{"formula": "orthorhombic Ca2TaTe4", "sg": "Immm", "xc": "DFT (r2SCAN)", "volume [Å³/atom]": 34.0}
{"formula": "orthorhombic Zr5O2N4I4", "sg": "Pmm2", "xc": "r2SCAN+rVV10", "volume [Å³/atom]": 21.4}
{"formula": "triclinic K3Mn5Al2TiO16", "sg": "P-1", "xc": "r2SCAN+rVV10", "volume [Å³/atom]": 12.0}
{"formula": "monoclinic Ta7C", "sg": "C2/m", "xc": "DFT (r2SCAN)", "volume [Å³/atom]": 16.5}
{"formula": "cubic SmS", "sg": "Fm-3m", "xc": "DFT (r2SCAN)", "volume [Å³/atom]": 22.7, "experiment": "volume = 23.15 Å³/atom (diffraction)"}
{"formula": "monoclinic La3Au5Si2", "sg": "C2/m", "case": "no spin", "xc": "DFT (r2SCAN)", "volume [Å³/atom]": 23.2}
{"formula": "Ag2CuF6", "sg": "P21/c", "xc": "PBE0", "volume [Å³/atom]": 13.8}
{"formula": "orthorhombic LiFe2SbO6", "sg": "Cmc21", "xc": "r2SCAN+U", "volume [Å³/atom]": 10.6}
{"formula": "rhombohedral HfTe", "sg": "R-3m", "xc": "rev-vdW-DF2", "volume [Å³/atom]": 26.0}
{"formula": "tetragonal BaScF", "sg": "I4/mmm", "xc": "DFT (r2SCAN)", "volume [Å³/atom]": 30.7}
{"formula": "monoclinic Fe2ScSbS5", "sg": "C2/m", "xc": "r2SCAN+rVV10", "volume [Å³/atom]": 21.7}
{"formula": "Ca5Al6O14", "sg": "Cmc21", "xc": "DFT (r2SCAN)", "volume [Å³/atom]": 12.7, "experiment": "volume = 12.70 Å³/atom (diffraction)"}
{"formula": "rhombohedral Ba4Os3O12", "sg": "R-3m", "xc": "DFT (r2SCAN)", "volume [Å³/atom]": 13.8}
{"formula": "rhombohedral Ni3Hg2S2", "sg": "R-3m", "xc": "DFT (r2SCAN)", "volume [Å³/atom]": 16.6}
{"formula": "hexagonal ZnZrO3", "sg": "P63mc", "xc": "DFT (r2SCAN)", "volume [Å³/atom]": 11.9}
{"formula": "Ca5Nb3O12", "sg": "P21/c", "xc": "DFT (r2SCAN)", "volume [Å³/atom]": 12.7}